Calculated properties

[r²SCAN+U] CaMnO(BO3) [#62]: spontaneous magnetization = 0.61 T
[r²SCAN+rVV10] SnGe5Te7 [#36]: theoretical E_g (with SOC) = 0.00 eV
[r2SCAN] LaFeGe3 [I4mm]: V/N = 19.2 Å³/atom; vs experimental value: volume 19.01 Å³/atom (295 K, diffraction)
[r2SCAN] Ba7Ir(BO3)6 [R-3]: elastic tensor component C15 = 1.6 GPa